1. Cu1 La1 Nd1 O4 (space group #107): DFT-LDA magnetic moment per atom 0.39 μB/atom
2. Ge1 Mg1 O5 Ti1 (space group #38): DFT (PBEsol) bulk modulus B$_{0}$ 170 GPa
3. α-germanium telluride, -1.6% biaxial strain parallel to (10-10): hybrid DFT (HSE06) calculated smallest direct gap 0.619 eV
4. Ge1 O4 Si1 (space group #216): DFT (PBEsol) (remark: doubtful: it includes the strain energy of another functional's geometry) formation enthalpy -2.10 eV atom⁻¹
5. tungsten trioxide (space group #129): PET-MAD-S 1.6 (machine-learned potential) Voigt–Reuss–Hill shear modulus 85.64 GPa, polycrystalline Young's modulus (Hill) 215.0 GPa, C$_{11}$ 308.7 GPa, C$_{12}$ 168.6 GPa, C$_{13}$ 82.67 GPa, C$_{33}$ 156.9 GPa
6. Ni1 Sb2 Te4, sheet: DFT (PBE) DOS within ~0.2 eV of E$_{F}$ 0.768 states/eV per atom
7. Y2Mn2O7 (space group Fd-3m), spins alternating (001) planes: DFT (PBEsol) max. atomic spin moment m$_{s}$ 2.699 μ_B, total energy relative to the ferromagnetically initialized calculation -3.74 meV per Mn atom
8. wurtzite indium antimonide, -1.5% biaxial strain parallel to (0001): DFT (PBE) energy difference ΔE with respect to the unstrained lattice 4.557 meV per atom, average in-plane stress (tensile positive) -1.321 GPa
9. In2GaAlAs4 (space group Pmm2), on the lattice of In2GaAlSb4: DFT (PBE) lowest zone-centre optic mode frequency (negative when imaginary) 54.77 cm^-1
10. α-beryllium sulfate: DFT (r2SCAN) average volume per atom 11.6 Å³ per atom; vs measured: volume 11.59 Å³/atom (diffraction)
11. nickel oxide (space group #166), +3% biaxial strain parallel to (11-20): DFT (PBEsol) out-of-plane strain ε$_{⊥}$ for the (11-20) orientation -3.086 %
12. Ba2 Si3 (space group #44): DFT (PBE) (remark: without LO-TO splitting) highest Γ-point phonon frequency 418 cm^-1
13. HfPtS4 (space group P2/m), -1.2% biaxial strain in the (100) plane: SCAN calculated smallest direct gap 1.184 eV
14. As1 In3 N1 P1 (space group #44), under +2.25% shear between [010] and [001]: PET-MAD-S 1.6+D3(BJ) (machine-learned potential) energy difference ΔE with respect to the unstrained lattice 1.686 meV per atom, tangential stress 1.028 GPa
15. LiPd4AuAl2 (space group R-3m): PET-OMat-S (machine-learned potential) C$_{11}$ 187.8 GPa, C$_{12}$ 119.5 GPa, C$_{13}$ 104.7 GPa, C$_{33}$ 159.0 GPa, C$_{44}$ 28.68 GPa
16. Mo2 O12 Te1 W1 (space group #44): DFT-LDA average volume per atom 13.4 Å³ per atom